LiPt2B2 (space group I4/mmm) was studied in DFT (PBEsol), where its volume per atom equals 11.6 Å3/atom.

Within r2SCAN+rVV10, RbLi6Te (space group P4/mmm) is found to have a volume per atom of 30.8 Å3/atom.

ordered Mg₂.₅Zn₁.₅Ta₂O₉ (space group P3) was studied in r2SCAN+rVV10, where its volume per atom equals 10.7 Å3/atom.

K₃SeF (space group Pnma) was studied in r2SCAN+rVV10, where its volume per atom equals 26.0 Å3/atom.

Nb₂TiON₄ (space group Cmcm) was studied in r2SCAN meta-GGA, where its volume per atom equals 12.5 Å3/atom.

CuCaO₂ (space group Cmcm) was studied in rev-vdW-DF2, where its volume per atom equals 12.6 Å3/atom.

antiperovskite PbCa₃O (space group Pm3̄m) was studied in r2SCAN+rVV10, where its volume per atom equals 22.4 Å3/atom. Experiment gives it a volume of 22.77 Å³/atom (diffraction).

Within r2SCAN+rVV10, Bi₄O₇ (space group Pnma) is found to have a volume per atom of 15.2 Å3/atom. In the lab, Bi4O7 (P-1) shows a volume of 15.47 Å³/atom (diffraction).

RhBaLiF₆ (space group P312) was studied in r2SCAN meta-GGA, where its volume per atom equals 15.2 Å3/atom.

Within r2SCAN meta-GGA, CoNbP₂ (space group P6̄m2) is found to have a volume per atom of 13.8 Å3/atom.

Sn₄Ir₄Sr₃ (space group I4̄3m) was studied in r2SCAN meta-GGA, where its volume per atom equals 24.3 Å3/atom.

Within r2SCAN meta-GGA, Y₄PbGe₃O₁₄ (space group R3̄m) is found to have a volume per atom of 11.7 Å3/atom.